First-principles data

Within an optimally tuned hybrid with spin-orbit coupling, ScLuSrO4 (space group Cmc2_1) is found to have a theoretical bandgap of 5.35 eV.
Ba3P14 (space group Pm) was studied in HSE, where its theoretical bandgap equals 1.36 eV.
Within HSE, tolbachite (CuCl2) (space group C2/m) is found to have a theoretical bandgap of 2.88 eV.
Li2CaOs2O7 (space group I4/mmm) was studied in r²SCAN, where its theoretical bandgap equals 0.77 eV.
HfZrI4 (space group Pmn21) was studied in r2SCAN+rVV10, where its theoretical bandgap equals 0.41 eV.
Cs2ZrF6 (cesium hexafluorozirconate) (space group Fm-3m) was studied in HSE, where its theoretical bandgap equals 9.40 eV.
Within HSE, NbLuSr2O6 double perovskite is found to have a theoretical bandgap of 4.88 eV.
Li4PbO4 (lithium orthoplumbate) (space group Cmcm) was studied in HSE, where its theoretical bandgap equals 3.14 eV.
TaOI2 (space group C2/m) was studied in DD-r2SCANH with spin-orbit coupling, where its theoretical bandgap equals 2.01 eV.
CaBeF4 (calcium fluoroberyllate) (space group P2_1/c) was studied in DD-r2SCANH, where its theoretical bandgap equals 14.06 eV.
Within r2SCAN+rVV10, Tl2Se (thallous selenide) (space group P31m) is found to have a theoretical bandgap of 1.03 eV.
Ti2CuYS6 (space group R-3) was studied in HSE, where its theoretical bandgap equals 1.37 eV.
Ca2Ag3F13 (space group P-1) (spin-paired calculation) was studied in r²SCAN, where its theoretical bandgap equals 1.83 eV.
MnNaSe2 (space group Pm) was studied in HSE, where its theoretical bandgap equals 0.75 eV.
As measured, SrHfO3 (Pnma) has a band gap of 6.1 eV (film, spectroscopic ellipsometry). Within HSE, SrHfO3 (space group Pnma) is found to have a theoretical bandgap of 5.86 eV.
AlTlTe2 (space group P2_1/c) was studied in HSE, where its theoretical bandgap equals 1.86 eV.